Computed values

- rutile WO2 (space group P4_2/mnm, No. 136), +1% biaxial (100) strain at constant perpendicular cell length: hybrid DFT (HSE06) computed band-gap energy 0.00 eV
- orthorhombic Ni4PdCo (space group Cmmm, No. 65), +2.25% biaxial (001) strain at constant perpendicular cell length: DFT (r2SCAN) DOS near EF (about ±0.2 eV) 1.088 states/eV per atom, spin polarization around the Fermi energy -71.04 %, maximum local spin moment 2.138 μ_B, strain energy Es 13.89 meV atom⁻¹, mean biaxial stress (tension positive) 7.930 GPa
- tetragonal Ag5ZrSb (space group P4/mmm, No. 123): PET-MAD-S 1.6 (machine-learned potential) minimum optical phonon frequency ω_min at the Γ point (imaginary modes negative) 47.31 cm⁻¹
- beta-WO3 (space group Pbcn, No. 60), under 12 GPa: DFT-PBEsol (remark: without LO-TO splitting) maximum zone-center phonon frequency (no LO-TO splitting) 1081 cm⁻¹
- orthorhombic Au2V (space group Immm, No. 71): DFT (r2SCAN) (remark: not the ground state; doubtful: it relaxed to a cell whose proportions differ from the given one's by over 8%) volume per atom 16.7 Å^3/atom [experimental value: Au2V (Cmcm): volume 15.93 Å³/atom (diffraction)]
- tetragonal Cu5Ag (space group P4/mmm, No. 123), uniaxial ε_[110] = +1.5%, ε⊥ = 0: EAM (force field) strain energy Es 1.682 meV atom⁻¹, stress along the uniaxial loading direction (positive for tension) 2.781 GPa
- rhombohedral Mo2TiSi2C5 (space group R3m, No. 160), under biaxial strain of +2% in the (0001) plane: DFT (LDA) volume per atom 11.8 Å^3/atom
- monoclinic Sr4BaN2S2 (space group C2/m, No. 12): DFT-PBEsol aggregate compressional wave velocity VP 4.450 km s⁻¹, polycrystalline transverse sound velocity 2.409 km s⁻¹, elastic Debye temperature θD 272.9 K